Simulation summary

[DD-RSH-CAM] CaFe2O4-type Y₂SrO₄, Zr(Y), on the 4c site with fractional coordinates (0.08, 0.25, 0.89) (remark: further charges may be stable): (+/0) donor level above the valence band = 6.26 eV, (+/0) donor level below the conduction band = 0.55 eV
[r²SCAN] antiperovskite RhMn₃N, V(Rh)⁰, at the Rh-rich extreme: energy of formation = 1.79 eV
[r²SCAN] Mg2NiIr5B2 (P4/mbm), (110) surface, ending in 2 Ni over MgIr2: work function = 4.36 eV
[r2SCAN with HSE06 band edges] ScAlTeO6 (P-31c), Al on Te's site (remark: further charges may be stable): N_unpaired (q = 0) = 3, N_unpaired (q = -2) = 1, N_unpaired (q = -3) = 0.00
[r2SCAN with HSE06 band edges] Mg₅B₃O₉F (#62), Hᵢ: (+/-) transition level above the valence band = 4.11 eV, (+/-) transition level below the conduction band = 3.16 eV
[r²SCAN] perovskite SnCaO₃ (001) surface, terminated by 2 O, with O beneath, from the bulk band edges: ionization potential (IP) = 6.76 eV; vs experiment: SnCaO3 (Pnma): ionisation energy = 8.305 eV (film, 12 nm, in situ UPS)
[PBE0] MgO (#225), B(Mg)–F(O) (remark: B_Mg–F_O can rearrange into a lower defect; some electrons of B_Mg(-2) may be the host's own): E_bind for (B(Mg)–F(O))⁻ from B(Mg)²⁻ + F(O)⁺ (> 0 is attractive) = 1.88 eV
[r²SCAN] SrAlGe (P-6m2), (10-10) surface, ending in half a plane of Sr over Ge: work function = 2.62 eV